{"compound": "chalcopyrite silver aluminum sulfide", "method": "PET-OMAD-S (machine-learned potential)", "remark": "without LO-TO splitting", "highest Γ-point phonon frequency [cm^-1]": 432}
{"compound": "wurtzite zinc telluride", "space_group": "No. 186", "system": "biaxial ε∥ = -1.2%, (0001) plane", "expt.": "unstrained ZnTe (zinc blende, F-43m): highest zone-centre phonon = 177 cm⁻¹ (single crystal, 300 K, off-resonance Raman)", "method": "PBEsol", "remark": "without LO-TO splitting", "highest Γ-point phonon frequency [cm^-1]": 189}